Calculated properties

VTaSiN (R3m, no. 160), at 1.5 GPa
functional: DFT (PBEsol)
calculated band gap: 0.00 eV

antimony selenide, isolated sheet, +1% biaxial strain in its plane
functional: DFT (PBEsol)
m_h* (harmonic average over directions): 0.548 m_0

FeCo2Cu (P4/mmm, no. 123), on the lattice of FeCo2Pd
functional: DFT (r2SCAN)
D(E) averaged from about 0.2 eV below to about 0.2 eV above E_F: 0.518 states/eV per atom
Fermi-surface average of v_F: 4.532 10⁵ m/s
electron spin polarization in an energy window around E_F: -55.00 %
largest on-site spin moment: 3.010 μ_B

BaSrFeBiO6 (F-43m, no. 216), +2.4% biaxial strain in the (001) plane
functional: DFT (PBEsol)
remark: not the ground state
largest on-site spin moment: 2.502 μ_B
elastic strain energy: 12.62 meV/atom
average in-plane stress (σ_xx + σ_yy)/2 (tensile > 0): 6.098 GPa

YSc4N5 (Immm, no. 71), +0.8% biaxial strain in the (001) plane
functional: DFT (PBEsol)
average volume per atom: 12.0 Å³/atom

RuNbO4 (Cmmm, no. 65), +0.8% biaxial strain in the (100) plane
functional: revPBE
calculated band gap: 0.00 eV

ordered Li4Sr0.5Ca0.5B2O6 (P2/m, no. 10), +3% shear strain between [001] and [010]
functional: DFT (PBE)
m_h* (harmonic average over directions): 5.834 m_0
elastic strain energy: 0.825 meV/atom
stress in shear: 0.828 GPa

CdCaF4 (Cmmm)
functional: DFT (PBEsol)
remark: without LO-TO splitting
top zone-centre optical mode: 444 cm^-1

thortveitite-type zinc pyrovanadate, at 3 GPa
functional: DFT (PBE)
average volume per atom: 12.3 Å³/atom
expt.: Zn2V2O7 (C2/m) at ambient pressure: volume = 12.71 Å³/atom (diffraction)

Sr2RuNbO6 (I4/m, no. 87), -1.6% biaxial strain in the (001) plane
functional: MACE-MPA-0 (machine-learned potential)
average volume per atom: 12.9 Å³/atom

ordered Cd0.5Hg0.5S (Pmm2, no. 25), -3% biaxial strain in the (100) plane, other dimensions held
functional: DFT (PBE)
remark: doubtful: the gap is so narrow that the bands may be inverted
m_e*: 0.04 m_0

cesium strontium bromide (Pnma, no. 62), +1% biaxial strain in the (001) plane
functional: DFT (PBE)
distance from cesium to the furthest atom in its first coordination sphere: 4.141 Å
(001) out-of-plane strain: -1.160 %

MgCu2SiO4 (P-3m1, no. 164), at 2 GPa
functional: DFT (PBE)
unit-cell parameter a: 2.936 Å
c lattice constant: 11.63 Å
mass density: 4.655 g/cm3
⟨d_NN⟩: 1.854 Å
distance from magnesium to the closest atom in its first coordination shell: 2.028 Å
distance from magnesium to the furthest atom in its first coordination sphere: 2.028 Å

AlB2-type YB2 (P6/mmm)
functional: DFT (r2SCAN)
remark: without LO-TO splitting
top zone-centre optical mode: 609 cm^-1

InAlSe3 (C2/m, no. 12)
functional: DFT (PBE)
formation energy: -0.60 eV/atom

ScIn3N4 (Cm)
functional: DFT (PBEsol)
mean In-site bond distance (CN = 4): 2.159 Å

VNiI2F (C2/m, no. 12)
functional: DFT (r2SCAN)
net magnetic moment μ: 0.20 Bohr magnetons per atom

SiMoN2 (P4/mmm)
functional: DFT (PBEsol)
remark: without LO-TO splitting
top zone-centre optical mode: 474 cm^-1

magnesium germanium nitride (R-3m, no. 166), +2% biaxial strain in the (0001) plane, other dimensions held
functional: MACE-MPA-0+D3(BJ) (machine-learned potential)
lowest Γ-point phonon frequency excluding acoustic modes (imaginary reported as negative): 181.0 cm^-1

MgCdSn2O6 (R3), +1.5% biaxial strain in the (11-20) plane, other dimensions held
functional: DFT (PBE)
remark: doubtful
elastic strain energy: 4.561 meV/atom

Li2NiMn3O8 (R-3m, no. 166)
functional: DFT (r2SCAN)
remark: not the ground state
largest on-site spin moment: 2.573 μ_B
expt.: LiNi0.5Mn1.5O4 (P4332): ordered moment = 2.8 μB (for Mn, at 5 K, by neutron diffraction, on a powder)

L10 PdFe (P4/mmm), spins ferromagnetic
functional: DFT (PBE)
D(E) averaged from about 0.4 eV below to about 0.4 eV above E_F: 0.714 states/eV per atom
electron spin polarization in an energy window around E_F: -58.36 %
largest on-site spin moment: 2.925 μ_B
expt.: PdFe (P4/mmm): ordered moment = 3.01 μB (for Fe, extrapolated from room temperature to 0 K, by neutron diffraction)

OsSnS (Pmn21, no. 31)
functional: DFT (PBEsol)
unit-cell parameter a: 3.054 Å
b: 5.611 Å
c lattice constant: 6.256 Å
mass density: 10.56 g/cm3
⟨d_NN⟩: 2.414 Å

NbW2S5Se, isolated sheet, -1.5% uniaxial strain along a shortest lattice vector
functional: DFT (PBEsol)
D(E) averaged from about 0.2 eV below to about 0.2 eV above E_F: 0.390 states/eV per atom

PbSi2C3 (P3m1)
functional: MACE-MPA-0 (machine-learned potential)
average volume per atom: 13.0 Å³/atom

AgCuMn2As2 (Pmm2, no. 25)
functional: DFT (PBEsol)
mass density: 8.013 g/cm3
⟨d_NN⟩: 2.452 Å
unit-cell parameter a: 3.658 Å
b: 3.659 Å
c lattice constant: 6.675 Å
avg. 1NN shell distance (As site): 2.385 Å

GaYN2 (R3m, no. 160)
functional: DFT (PBE)
remark: doubtful
m_h* (harmonic average over directions): 2.462 m_0

Sr2CdAlBi4 (I-4m2, no. 119)
functional: DFT (PBE)
remark: doubtful
c lattice constant: 21.90 Å

NiCoCu4Al6 (P2/m, no. 10)
functional: SevenNet-l3i5 (machine-learned potential)
average volume per atom: 13.3 Å³/atom

ordered Sn0.5Ge0.5Se (Pmc21, no. 26), -0.75% biaxial strain in the (001) plane
functional: HSE06@PBE
calculated min. direct gap: 1.377 eV

Al3P2As (P3m1, no. 156), +1.5% uniaxial strain along [1-100]
functional: DFT (PBE)
elastic strain energy: 1.779 meV/atom
σ (uniaxial, tension positive): 1.759 GPa

TaMoN (P4/nmm, no. 129), -2.25% biaxial strain in the (110) plane
functional: DFT (PBE)
D(E) averaged from about 0.2 eV below to about 0.2 eV above E_F: 0.251 states/eV per atom
elastic strain energy: 27.59 meV/atom
average in-plane stress (σ_xx + σ_yy)/2 (tensile > 0): -16.81 GPa